compound & space group & case & functional & remark & result & experiment \\
\hline
rhombohedral Al$_{4}$P$_{2}$AsSb & R3m & - & PBE & - & elastic stiffness constant C$_{13}$ 34.18 GPa; elastic stiffness constant C$_{33}$ 138.7 GPa; elastic stiffness constant C$_{44}$ 33.79 GPa; isotropic Poisson ratio (VRH) 0.258; Vickers hardness (empirical model) 5.895 GPa; v$_{L}$ (polycrystal) 6.099 km s⁻¹ & - \\
monoclinic Cu$_{3}$Pt & P2/m & - & PBEsol & - & calculated E$_{g}$ 0.00 eV & Cu3Pt (disordered fcc (A1), Fm-3m): band gap = 0 eV (metallic, no gap) \\
trigonal ZrHf$_{2}$S$_{5}$Se & P3m1 & chlorine substitutional on sulfur (site 4 of 5), 1 in every 20 substituted & PBE+D3(BJ) & doubtful & net spin magnetization integrated over the cell 0.083 μ_B; highest spin magnetic moment among all atomic sites 0.013 μ_B & - \\
antifluorite sodium selenide & - & - & PBE & - & length of lattice vector a 6.837 Å; density 2.596 g/cm3; average nearest-neighbor distance 2.961 Å; shortest interatomic distance 2.961 Å & a = 6.81 Å (fluorite, X-ray diffraction), density = 2.625 g/cm³ (283 K) \\
orthorhombic MnZrSrBaO$_{6}$ & Pmmm & - & PBEsol & not the ground state; doubtful: it includes the strain energy of another functional's geometry & ΔE$_{f}$ -2.84 eV per atom & - \\
B2 MnNi & - & neutral manganese vacancy, 32-atom simulation cell & PBE & - & mean density of states in a window of roughly ±0.4 eV centred on E$_{F}$ 0.654 states/eV per atom; spin polarisation in the vicinity of the Fermi level -36.18 %; net spin magnetization integrated over the cell 66.72 μ_B; highest spin magnetic moment among all atomic sites 3.547 μ_B & - \\
orthorhombic LaScO3 & Pnma & neutral La vacancy, 40-atom cell & r²SCAN & - & net spin magnetization integrated over the cell 3 μ_B; highest spin magnetic moment among all atomic sites 0.432 μ_B & - \\
orthorhombic NiPtSi$_{2}$(010) surface & Pmc2$_{1}$ & 17.6 Å thick & SevenNet-0 (machine-learned potential) & - & surface energy σ 1.62 J/m² & - \\
TiSi & - & (110) film, about 7 Å thick, with Ge for the outermost Si & PW91 & - & calculated E$_{g}$ 0.00 eV & - \\
cadmium telluride (CdTe) & - & (110) face, 14.0 Å thick & r2SCAN+D4 & - & ionisation energy 5.53 eV & ionisation energy = 5.79 eV (single crystal, (110) face, 1x1 surface) \\
A-type scandia(0001) surface & - & 16.6 Å thick & revPBE & - & calculated minimum direct band gap 4.108 eV & bulk Sc2O3 (Ia-3): band gap = 6.0 eV (approximate) \\
rhombohedral bismuth(III) selenide & - & freestanding sheet, 2 layers thick & PBE+D3(BJ) & - & calculated E$_{g}$ 0.50 eV & Bi2Se3 (tetradymite-type layered, R-3m): optical gap = 0.52 eV (few layers, film, 6 layers, optical absorption) \\